Computed values

Ni2In-type CaF2 (space group P63/mmc) by HSE => theoretical direct band gap 8.321 eV; vs lab value: CaF2 (Fm-3m): smallest direct gap 12.1 eV (far-UV reflectance)
Ta4W2Mo3 (space group P-3m1) by PET-MAD-S 1.6 (machine-learned potential) => isotropic shear modulus μ (Hill approximation) 74.59 GPa, Young's modulus (Voigt–Reuss–Hill average) 196.3 GPa, single-crystal elastic constant C11 278.3 GPa, single-crystal elastic constant C12 128.7 GPa, single-crystal elastic constant C13 127.8 GPa, single-crystal elastic constant C33 276.1 GPa
ordered Cd0.75Zn0.25S (space group #160) by GGA-PBEsol => lowest zone-center optical phonon frequency (negative if imaginary) 34.44 cm^-1, lattice thermal conductivity (κ_xx + κ_yy + κ_zz)/3 at 300 K 8.164 W/(m K), basal-plane (⊥ c) lattice thermal conductivity at T = 300 K 8.489 W/(m K), κ_l,avg (300 K, no isotope scattering) 8.467 W/(m K)
Li2CaI4 (space group #65) by GGA-PBEsol => cell volume per atom 31.5 Å³ per atom
ordered Ba0.5Sr0.5CuSi (space group #164) by GGA-PBEsol => electronic density of states near the Fermi level (within about 0.2 eV) 0.674 states/eV per atom, unscreened plasma energy averaged over polarisation directions 4.758 eV, bare in-plane plasma frequency ω_p,ab 5.704 eV, c-axis Drude plasma frequency 1.693 eV, directionally averaged resistivity–mean free path product 12.25 10⁻¹⁶ Ω m², resistivity–mean free path product in the basal plane 8.833 10⁻¹⁶ Ω m²
Hf2GeSb3 (space group #115) by GGA-PBEsol => electrical resistivity at 300 K 32.4 μΩ·cm
ordered Ga0.2Al0.8N (space group #44) by PET-MAD-S 1.6 (machine-learned potential) => Debye temperature from elastic constants 862.0 K
Zr3MoS4Se2Te2 (space group #1) by rVV10 (remark: doubtful: it relaxed to a cell whose proportions differ from the given one's by over 8%) => net magnetization 0.16 μ_B/atom
W2ZnO4 (space group #227), biaxial ε_∥ = -2.25%, (111) plane by GGA-PBEsol => cell volume per atom 10.9 Å³ per atom
Cd2SrAs2 (space group P-3m1) by r²SCAN => theoretical electronic band gap 0.65 eV
Mg2La2Pd (space group #139) by r²SCAN => electronic density of states near the Fermi level (within about 0.2 eV) 0.818 states/eV per atom
BaLaAuS2Se (space group #63) by TM (remark: doubtful: it includes the strain energy of another functional's geometry) => ΔH_f -1.68 eV/atom
MgNaAgSnS4 (space group #82) by r²SCAN => cell volume per atom 24.9 Å³ per atom
ordered HgGe0.5Si0.5As2 (space group #82), uniaxial strain ∥ [001]: -2% by GGA-PBEsol => lowest zone-center optical phonon frequency (negative if imaginary) 22.50 cm^-1
BeZn4STe4 (space group #82) by r2SCAN+D3(BJ) => cell volume per atom 24.9 Å³ per atom
ScMn2Si2 (space group #139), at the lattice parameters of DyMn2Si2 by GGA-PBEsol (remark: without LO-TO splitting) => ω_max(Γ) 431 cm^-1